r2SCAN run on rhombohedral PtNi2In4 (R-3m, no. 166), ε_[0001] = +3%, uniaxial finished: density of states N(E) averaged over approximately EF ± 0.2 eV = 0.499 states/eV per atom, strain energy Es = 2.038 meV per atom, uniaxial stress (tension positive) = 1.107 GPa
SevenNet-0 (machine-learned potential) run on cubic Zn3CuS4 (P-43m, no. 215) finished: E_form = -0.62 eV per atom
r2SCAN run on trigonal BeZn2SeTe2 (P3m1, no. 156) finished: effective mass of electrons = 0.16 m0
PBEsol+SOC run on monoclinic MgLa2FeO6 (C2/m, no. 12), at 4 gigapascals finished: magnetic moment per atom = 0.20 μ_B/atom
r2SCAN run on orthorhombic CdSn2ZnO4 (Cmmm, no. 65) finished: density of states N(E) averaged over approximately EF ± 0.2 eV = 0.061 states/eV per atom
r2SCAN run on Li10Zn4O9 (P42/nmc), +1.5% biaxial strain in the (001) plane finished: atomic volume = 9.6 Å3/atom
HSE06+D3 run on triclinic C14H12O8S4 (P-1, no. 2), biaxial ε∥ = -1%, (001) plane finished: calculated VBM–CBM gap = 1.68 eV
PET-OMAD-S (machine-learned potential) run on hexagonal SrAgAs (P-6m2, no. 187) finished: atomic volume = 24.5 Å3/atom; vs observed: SrAgAs (P63/mmc): volume = 24.55 Å³/atom (diffraction)
PET-OMat-S (machine-learned potential) run on hexagonal AgNiS2 (P63/mmc, no. 194), biaxial ε∥ = +1.5%, (0001) plane finished: strain energy Es = 2.733 meV per atom, avg. in-plane stress (+ = tension) = 1.588 GPa
r2SCAN run on tetragonal FeIr4Cd3 (P4/mmm, no. 123) finished: magnetic moment per atom = 0.56 μ_B/atom
SevenNet-l3i5 (machine-learned potential) run on rhombohedral LaZrAs2 (R-3m, no. 166) finished: lowest zone-centre optic mode frequency (negative when imaginary) = 89.41 cm⁻¹
PBEsol run on orthorhombic ordered Mg0.75Cd0.25O (Pmmm, no. 47) finished: calculated Eg^dir = 2.648 eV